TaWN2 (space group Pmc21), (010) surface, 11.7 Å film by PBE -> DOS within ~0.2 eV of EF 0.377 states/eV per atom
pyrite-type PdSe2, (010) facet, 9.4 Å slab by PBE -> WF 4.9 eV; vs experiment: PdSe2 (puckered pentagonal layered, Pbca): work function 4.88 eV (film, 20 layers, Kelvin probe force microscopy)
W2MoSi6 (space group C222), (001) surface, 19.8 Å film by PBE (remark: doubtful: it includes the strain energy of another functional's geometry) -> specific surface energy 2.0 J m-2
HfTiO4 (space group P2/c), (001) facet, 7.6 Å slab by PBE -> CBM depth below vacuum 4.0 eV